Simulation summary

Calculations on MgGe2O5 (P-1) with r²SCAN yield a gap slope with pressure of 48.1 meV/GPa, a theoretical gap slope with log volume of -6.92 eV, a theoretical least direct gap slope with log volume of -7.27 eV and a hydrostatic bulk modulus of 144 GPa.

Calculations on Y2MoO5 (Pnma) with r²SCAN+U yield a gap slope with pressure of 2.2 meV/GPa, a theoretical gap slope with log volume of -0.43 eV, a theoretical least direct gap slope with log volume of -0.36 eV, a log moment slope with log volume of 0.16 and a hydrostatic bulk modulus of 197 GPa.

Calculations on Fe15O16 (C2/m) with r²SCAN+U yield a gap slope with pressure of -7.8 meV/GPa, a theoretical gap slope with log volume of 1.25 eV, a theoretical least direct gap slope with log volume of 1.43 eV, a log moment slope with log volume of 0.12 and a hydrostatic bulk modulus of 159 GPa.

Calculations on Rb2WBr2Cl4 (I4/mmm) with r²SCAN+U+rVV10 yield a gap slope with pressure of -75.1 meV/GPa, a theoretical gap slope with log volume of 1.33 eV, a theoretical least direct gap slope with log volume of 1.33 eV, a log moment slope with log volume of 0.07 and a hydrostatic bulk modulus of 17.7 GPa.

Calculations on FeAl2TeO8 (Cmmm) with r²SCAN+U yield a gap slope with pressure of 18.4 meV/GPa, a theoretical gap slope with log volume of -4.02 eV, a theoretical least direct gap slope with log volume of -4.09 eV, a log moment slope with log volume of 0.65 and a hydrostatic bulk modulus of 218 GPa.

Calculations on C20H18Fe3N4O18 (P-1) with r²SCAN+rVV10 yield a gap slope with pressure of -30.6 meV/GPa, a theoretical gap slope with log volume of 1.29 eV, a theoretical least direct gap slope with log volume of 1.28 eV, a log moment slope with log volume of -0.31 and a hydrostatic bulk modulus of 42.2 GPa.

With r²SCAN, we obtain for CuAuS4 (P2/c) a gap slope with pressure of -45.3 meV/GPa, a theoretical gap slope with log volume of 2.08 eV, a theoretical least direct gap slope with log volume of 1.63 eV and a hydrostatic bulk modulus of 45.9 GPa.

Calculations on rock-salt YN (Fm-3m) with r²SCAN yield a gap slope with pressure of -9.8 meV/GPa, a theoretical gap slope with log volume of 1.67 eV, a theoretical least direct gap slope with log volume of 2.51 eV and a hydrostatic bulk modulus of 170 GPa.

With r²SCAN, we obtain for Li6WN4 (P42/nmc) a gap slope with pressure of 25.3 meV/GPa, a theoretical gap slope with log volume of -2.26 eV, a theoretical least direct gap slope with log volume of -2.10 eV and a hydrostatic bulk modulus of 89.4 GPa.

With r²SCAN+U, we obtain for MnW(PO4)2 (P21/m) a gap slope with pressure of -5.9 meV/GPa, a theoretical gap slope with log volume of 0.30 eV, a theoretical least direct gap slope with log volume of 0.05 eV, a log moment slope with log volume of 0.04 and a hydrostatic bulk modulus of 50.4 GPa.

With r²SCAN+rVV10, we obtain for Ca4BiNTe (Cmcm) a gap slope with pressure of -45.5 meV/GPa, a theoretical gap slope with log volume of 2.27 eV, a theoretical least direct gap slope with log volume of 1.75 eV and a hydrostatic bulk modulus of 49.8 GPa.

Calculations on CsHg(NO3)Cl2 (P63/mmc) with r²SCAN yield a gap slope with pressure of 206 meV/GPa, a theoretical gap slope with log volume of -2.79 eV, a theoretical least direct gap slope with log volume of -2.79 eV and a hydrostatic bulk modulus of 13.5 GPa.

Calculations on Ca2NF (I41/amd) with r²SCAN yield a gap slope with pressure of 43.8 meV/GPa, a theoretical gap slope with log volume of -3.05 eV and a hydrostatic bulk modulus of 69.7 GPa.

With r²SCAN+rVV10, we obtain for C12H8IN3 (P-1) a gap slope with pressure of 42.7 meV/GPa, a theoretical gap slope with log volume of -0.54 eV, a theoretical least direct gap slope with log volume of -0.59 eV and a hydrostatic bulk modulus of 12.6 GPa.

With r²SCAN+rVV10, we obtain for C8H10CuNS (R3) a gap slope with pressure of -85.2 meV/GPa, a theoretical gap slope with log volume of 1.02 eV, a theoretical least direct gap slope with log volume of 0.63 eV and a hydrostatic bulk modulus of 12.0 GPa.

Calculations on KNiAl2(PO4)3·2H2O (C2/c) with r²SCAN+U yield a gap slope with pressure of 38.0 meV/GPa, a theoretical gap slope with log volume of -3.17 eV, a theoretical least direct gap slope with log volume of -4.14 eV, a log moment slope with log volume of -0.02 and a hydrostatic bulk modulus of 83.5 GPa.

With r²SCAN+rVV10, we obtain for C6H16Ag2Br4N2 (P21/c) a gap slope with pressure of 12.8 meV/GPa, a theoretical gap slope with log volume of -0.21 eV, a theoretical least direct gap slope with log volume of -0.28 eV and a hydrostatic bulk modulus of 16.0 GPa.

With r²SCAN+rVV10, we obtain for AgGa5Se8 (P-42m) a gap slope with pressure of 40.9 meV/GPa, a theoretical gap slope with log volume of -1.70 eV, a theoretical least direct gap slope with log volume of -1.50 eV and a hydrostatic bulk modulus of 41.6 GPa.

With r²SCAN, we obtain for Ag2CdSiSeS3 (Cm) a gap slope with pressure of 51.6 meV/GPa, a theoretical gap slope with log volume of -3.03 eV, a theoretical least direct gap slope with log volume of -2.92 eV and a hydrostatic bulk modulus of 58.9 GPa.

Calculations on Bi16O25 (I-42m) with r²SCAN yield a gap slope with pressure of 19.5 meV/GPa, a theoretical gap slope with log volume of -0.94 eV, a log moment slope with log volume of 0.17 and a hydrostatic bulk modulus of 48.4 GPa.

Calculations on Ru(SO4)2 (C2/m) with r²SCAN+rVV10 yield a gap slope with pressure of -22.4 meV/GPa, a theoretical gap slope with log volume of 0.39 eV, a theoretical least direct gap slope with log volume of -0.01 eV, a log moment slope with log volume of 0.06 and a hydrostatic bulk modulus of 17.5 GPa.

With r²SCAN+rVV10, we obtain for (C2H6OS)(CHBr3) (Cc) a gap slope with pressure of 25.4 meV/GPa, a theoretical gap slope with log volume of -0.23 eV, a theoretical least direct gap slope with log volume of -0.83 eV and a hydrostatic bulk modulus of 9.2 GPa.

With r²SCAN, we obtain for InTaO4 (C2/m) a gap slope with pressure of 50.8 meV/GPa, a theoretical gap slope with log volume of -8.93 eV, a theoretical least direct gap slope with log volume of -9.01 eV and a hydrostatic bulk modulus of 176 GPa. Experimentally, InTaO4 (P2/c) has a bulk modulus of 179 GPa (powder, X-ray diffraction under pressure).

Calculations on Ba3As2P (P-62m) with r²SCAN+rVV10 yield a gap slope with pressure of 14.6 meV/GPa, a theoretical gap slope with log volume of -0.57 eV, a theoretical least direct gap slope with log volume of 0.64 eV and a hydrostatic bulk modulus of 39.2 GPa.

With r²SCAN+rVV10, we obtain for C14H24F4N4Ti (P-1) a gap slope with pressure of -121 meV/GPa, a theoretical gap slope with log volume of 1.68 eV, a theoretical least direct gap slope with log volume of 1.70 eV and a hydrostatic bulk modulus of 13.9 GPa.

Calculations on BaCoF4 (I4/mcm) with r²SCAN+U yield a gap slope with pressure of 3.6 meV/GPa, a theoretical gap slope with log volume of -0.21 eV, a theoretical least direct gap slope with log volume of -0.21 eV, a log moment slope with log volume of 0.00 and a hydrostatic bulk modulus of 59.5 GPa.

Calculations on Ca2TiO4 (Pnma) with r²SCAN yield a gap slope with pressure of 21.8 meV/GPa, a theoretical gap slope with log volume of -1.93 eV, a theoretical least direct gap slope with log volume of -1.96 eV and a hydrostatic bulk modulus of 88.5 GPa.

With r²SCAN, we obtain for Dy8CoGa3 (P63mc) (remark: 4f levels left out; 4f moments left out) a gap slope with pressure of -10.0 meV/GPa, a theoretical gap slope with log volume of 0.57 eV, a theoretical least direct gap slope with log volume of 0.57 eV, a log moment slope with log volume of 14.8 and a hydrostatic bulk modulus of 57.2 GPa.

Calculations on MgCr2Se4 (Fd-3m) with r²SCAN yield a gap slope with pressure of 27.3 meV/GPa, a theoretical gap slope with log volume of -1.96 eV, a theoretical least direct gap slope with log volume of -1.63 eV, a log moment slope with log volume of 0.45 and a hydrostatic bulk modulus of 71.7 GPa.

Calculations on CsCuO (Cmcm) with r²SCAN+rVV10 yield a gap slope with pressure of -65.0 meV/GPa, a theoretical gap slope with log volume of 1.42 eV, a theoretical least direct gap slope with log volume of 1.45 eV and a hydrostatic bulk modulus of 21.8 GPa.

Calculations on ZnCr2O7 (P21) with r²SCAN yield a gap slope with pressure of -52.8 meV/GPa, a theoretical gap slope with log volume of 0.58 eV, a theoretical least direct gap slope with log volume of 0.09 eV and a hydrostatic bulk modulus of 10.9 GPa.

With r²SCAN+U, we obtain for La2Co2O5 (Pnma) a gap slope with pressure of -62.7 meV/GPa, a theoretical gap slope with log volume of 7.10 eV, a theoretical least direct gap slope with log volume of 7.10 eV, a log moment slope with log volume of 0.16 and a hydrostatic bulk modulus of 113 GPa.